Within r2SCAN+rVV10, rhombohedral HgTaTe2 (space group R-3m, No. 166) is found to have a shear modulus of 16 GPa and a Young's modulus of 41 GPa.
Within DFT (r2SCAN), cubic Laves phase HfCo2 is found to have a volume of 13.6 Å³ per atom. Measurements on HfCo2 (Fd-3m) find a volume of 13.68 Å³/atom (diffraction).
Within hybrid DFT (HSE06), Ca2PbO4 (space group Pbam) is found to have a calculated least direct gap of 3.02 eV.
Within DFT (r2SCAN), an orthorhombic LaIn5(1 0 3) slab (space group Immm, No. 71) is found to have a surface energy of 0.56 J/m².
Within DFT (r2SCAN), tetragonal Mg6CdZnO8 (space group P4/mmm, No. 123) is found to have a density of 4.69 g/cm³, an energy above competing phases of 79 meV/atom and a cohesive energy of 4.73 eV/atom.
monoclinic Ba2ErBiO6 (space group C2/m, No. 12) (start: r²SCAN) was studied in G0W0@r2SCAN (remark: 4f levels left out), where its least direct gap by G0W0 from r2SCAN equals 4.35 eV and its excess of the least direct gap over the band gap by G0W0 from r2SCAN equals 0.05 eV.
triclinic RbNaS2O7 (space group P-1, No. 2) was studied in DFT (r2SCAN), where its volume equals 14.8 Å³ per atom.
orthorhombic CsYCdSe3 (space group Cmcm, No. 63) was studied in DFT (r2SCAN), where its bulk modulus equals 25 GPa.
orthorhombic CsLuCdTe3 (space group Cmcm, No. 63) was studied in DFT (r2SCAN) (remark: no self-trapped carrier was found), where its hole self-trapping energy equals 0.00 eV.
A dilute Sb solute in monoclinic MgHf5N6 (space group C2/m, No. 12) was studied in DFT (r2SCAN), where its heat of solution of Sb equals 5.47 eV, its heat of solution of Sb at saturation equals 5.47 eV and its change of volume by one atom of Sb equals 6.7 Å³.
K2CuSb (space group Cmcm) was studied in r2SCAN+rVV10, where its formation energy equals -0.39 eV per atom.
Within DFT (r2SCAN), orthorhombic Ta2C (space group Pbcn, No. 60) is found to have a net magnetic moment of 0.00 μB per atom.
monoclinic CaV2O4 (space group P2_1/c, No. 14) was studied in r2SCAN+U, where its bulk modulus equals 183 GPa.
Within hybrid DFT (HSE06), Rb2Ca(CO3)2 (space group R-3m) is found to have a calculated band gap of 6.55 eV.
Within DFT (r2SCAN), monoclinic Fe5RhAl6 (space group P2/m, No. 10) is found to have a largest atomic moment of 2.26 μB, a magnetisation of 0.51 T and a size of the spin polarisation at Fermi level of 32 %.
cubic HgTe (space group F-43m, No. 216) was studied in DFT (r2SCAN), where its density equals 7.68 g/cm³, its energy above competing phases equals -194 meV/atom, its cohesive energy equals 1.57 eV/atom and its states at Fermi level equals 0.01 per eV per atom. In experiments on it, the density is 8.081 g/cm³ (single crystal, 290 K) and the cohesive energy is 1.65 eV per atom.
Within hybrid DFT (HSE06), triclinic La2Mn6Rh7SbO24 (space group P-1, No. 2) is found to have a volume of 10.7 Å³ per atom.
Within r2SCANh, hexagonal Ba3GaN3 (space group P6_3/m, No. 176) is found to have a volume of 22.8 Å³ per atom.
Within hybrid DFT (HSE06), rhombohedral CdIn4Sb4Se (space group R3m, No. 160) is found to have a formation energy of -0.32 eV per atom.
Within DFT (r2SCAN), the (0001) surface of TlZrTe2 (space group P-3m1) is found to have an adsorption energy of H by r2SCAN of 0.52 eV.
Within the study of doping limits (r2SCAN, against HSE06's band edges), zinc-blende BePo is found to have a n-type doping limit below the conduction-band bottom of 0.96 eV, a p-type doping limit above the valence-band top of -0.86 eV and a higher doping limit of 0.96 eV.
Within DFT (r2SCAN), orthorhombic PrRhCd2 (space group Cmcm, No. 63) (remark: 4f moments left out) is found to have a net magnetic moment of 0.00 μB per atom.
monoclinic Ba2GaGeN (space group P2_1/m, No. 11) was studied in DFT (r2SCAN), where its bulk modulus equals 44 GPa.
FeSi-type CrSi was studied in r2SCANh, where its volume equals 12.5 Å³ per atom. Experimentally, CrSi (P213) has a volume of 12.33 Å³/atom (diffraction).
a zinc-blende AlSb(3 3 1) slab was studied in r2SCAN+rVV10 (remark: may be polar), where its surface energy equals 0.98 J/m².
The (010) surface of P4S5 (space group P21/m) was studied in r2SCAN+rVV10, where its surface energy equals 0.13 J/m².
a tetragonal LaMn2Si2(1 0 5) slab (space group I4/mmm, No. 139) was studied in DFT (r2SCAN), where its surface energy equals 1.38 J/m².
Within DFT (PBEsol), Sr2Nb5O9 (space group P4/mmm) is found to have a volume of 12.8 Å³ per atom. In experiments on it, the volume is 12.90 Å³/atom (293 K, diffraction).
Within DFT (r2SCAN), orthorhombic Dy2SbSe (space group Pmmn, No. 59) is found to have a shear modulus of 44 GPa and a Young's modulus of 111 GPa.
Within r2SCAN+rVV10, orthorhombic CaNb3O6 (space group Immm, No. 71) is found to have a shear modulus of 97 GPa and a Young's modulus of 248 GPa.
defect chalcopyrite MgGa2Se4 was studied in r2SCAN+rVV10, where its net magnetic moment equals 0.00 μB per atom.
Within DFT (r2SCAN), Ca4Se3 (space group R-3m) is found to have a density of 3.25 g/cm³, an energy above competing phases of 47 meV/atom, a cohesive energy of 4.22 eV/atom and a states at Fermi level of 0.13 per eV per atom.